Computed values

C2K2Pt (No. 164) / r2SCAN / density: 4.161 g/cm³ / mean distance to the nearest neighbour: 2.103 Å / lattice constant a: 5.134 Å / lattice constant c: 5.197 Å / mean distance from the K site to its 9 nearest neighbours: 3.256 Å [measured: a = 5.123 Å (298 K, neutron powder diffraction)]
MnNi2 (No. 139) / PBEsol (remark: not the ground state) / density: 9.259 g/cm³ / mean distance to the nearest neighbour: 2.426 Å / lattice constant a: 2.426 Å / lattice constant c: 10.51 Å / mean distance from the Mn site to its 12 nearest neighbours: 2.427 Å
A15 SnV3, under biaxial strain of +1% in the (001) plane / PBE / density: 7.319 g/cm³ / mean distance to the nearest neighbour: 2.523 Å / shortest distance from V to its first shell of neighbours: 2.436 Å / longest distance from V to its first shell of neighbours: 3.073 Å / strain normal to the (001) plane: -1.218 %
hexagonal O3Y2 (No. 164) / PBEsol / density: 5.659 g/cm³ / mean distance to the nearest neighbour: 2.257 Å / lattice constant a: 3.637 Å / lattice constant c: 5.785 Å / mean distance from the Y site to its 7 nearest neighbours: 2.356 Å [measured: O3Y2 (cubic, Ia-3): density = 5.03 g/cm³ (X-ray density)]
As (Pm-3m) / r2SCAN / density: 6.271 g/cm³ / mean distance to the nearest neighbour: 2.707 Å / lattice constant a: 2.707 Å / mean distance from the As site to its 6 nearest neighbours: 2.707 Å [measured: As (R-3m): density = 5.75 g/cm³ (calculated from X-ray cell)]
O8SiTi3 (No. 65) / PBE / density: 4.149 g/cm³ / mean distance to the nearest neighbour: 1.874 Å / lattice constant a: 6.408 Å / lattice constant b: 6.428 Å / lattice constant c: 5.823 Å / mean distance from the Ti site to its 6 nearest neighbours: 1.970 Å
C2GeNb (No. 156) / PBEsol / density: 6.099 g/cm³ / mean distance to the nearest neighbour: 2.016 Å / lattice constant a: 3.293 Å / lattice constant c: 21.98 Å / mean distance from the Ge site to its 4 nearest neighbours: 2.003 Å
CO2 (No. 180) / PBE / density: 2.965 g/cm³ / mean distance to the nearest neighbour: 1.395 Å / lattice constant a: 4.283 Å / lattice constant c: 4.655 Å / shortest distance from C to another atom: 1.395 Å [measured: CO2 (dry ice, Pa-3): density = 1560 kg/m³, or 1.56 g/cm³]